Ag2CdSnS2Se2 (C2, monoclinic) by PET-OMat-S (machine-learned potential) → formation energy -0.35 eV per atom
Zr3Cu2 (I4/mmm), at 4 GPa by HSE06 → volume 18.0 Å³ per atom
ferroelectric LiNbO3 (R3c) by SevenNet-l3i5 (machine-learned potential) → volume 11.1 Å³ per atom; vs experiment: volume = 10.63 Å³/atom (293 K, diffraction)
Ta6NiPt3 (Amm2, orthorhombic), +0.75% equibiaxial strain in (100) by PET-OMat-S (machine-learned potential) → volume 17.0 Å³ per atom
Sr2YLaIr (P4/mmm) by PBEsol → elastic constant C33 104.5 GPa, elastic constant C44 16.17 GPa, Drude plasma energy (mean over directions) 2.366 eV, Drude plasma energy (in the basal plane) 2.340 eV, Drude plasma energy (along c) 2.416 eV, resistivity times mean free path, ρλ (mean over directions) 31.24 10⁻¹⁶ Ω m²
Al2B4AsP3Sb2 (Cm) by PET-OMat-S (machine-learned potential) → longitudinal speed of sound in a polycrystal 6.765 km/s, transverse speed of sound in a polycrystal 4.029 km/s, elastic Debye temperature 512.5 K
MgLuZn (P-62m, hexagonal) by PET-OMat-S (machine-learned potential) → bulk modulus 54 GPa
Be2Hg5Te7 (R3m, rhombohedral) by HSE06 → calculated smallest direct gap 0.366 eV, hole mass (harmonic mean over directions) 0.105 m_e
Hf2ZrS6 (Cm, monoclinic), uniaxial strain ε = +1% along [100] by r2SCAN (remark: without LO-TO splitting) → highest zone-center phonon 405 cm⁻¹
MoRhCu2 (P4/mmm, tetragonal), same cell size and shape as TiRhCu2 by HISS → calculated band gap 0.00 eV
Sr2MnO2Cl2 (I4/mmm, tetragonal), uniaxial strain ε = -0.8% along [001] by PBEsol+DMFT → largest lasting moment of a d shell in the paramagnet 4.790 μB, largest instantaneous moment of a d shell 4.812 μB
Ca2La2Ru (P4/mmm) by mBEEF → density of states within about 0.2 eV of the Fermi level 0.899 states/eV per atom
Cr2PtAu5 (I4/mmm, tetragonal) by PBEsol+SOC → density of states within about 0.2 eV of the Fermi level 0.560 states/eV per atom, largest spin moment on one atom 3.595 μB, largest orbital moment on one atom, in size 0.025 μB
Y2TeH4 (R-3m, rhombohedral) by r2SCAN-L → volume 13.7 Å³ per atom
Ir2PdGa3 (P4/mmm, tetragonal), shear strain of +4.5% between the [100] and [001] directions by v2-sregTM → density of states within about 0.2 eV of the Fermi level 0.233 states/eV per atom
Ir4Cu3 (R3, rhombohedral), under 20 GPa pressure by PBEsol → density of states within about 0.2 eV of the Fermi level 0.883 states/eV per atom
TlCuAgInCl6 (R3, rhombohedral) by LDA → volume 24.8 Å³ per atom
FeRuSi8 (Cmmm, orthorhombic) by HSE06 → volume 14.7 Å³ per atom
Cd3Zn3S2Se4 (P3m1, trigonal), uniaxial strain ε = -0.8% along [1-100] by M06-SX → calculated smallest direct gap 1.854 eV
PtAg3 (Pm-3m, cubic), under biaxial strain of +2% in the (111) plane, other dimensions fixed by LDA (VWN) → density of states within about 0.2 eV of the Fermi level 0.327 states/eV per atom, mean Fermi velocity 8.646 10⁵ m/s
TiRu2 (Fd-3m, cubic) by r2SCAN → calculated band gap 0.00 eV
In2GaAl3As6 (P-4m2, tetragonal) by HSE06 → calculated smallest direct gap 1.611 eV
CsKPdGe2 (P-6m2), +2% biaxial strain in the (10-10) plane, other dimensions held by r2SCAN → lowest optical phonon at the zone centre (negative if imaginary) 22.11 cm⁻¹
YIn2Te2S2 (Cm, monoclinic), same cell size and shape as ScIn2Te2S2 by HSE06 → calculated band gap 0.00 eV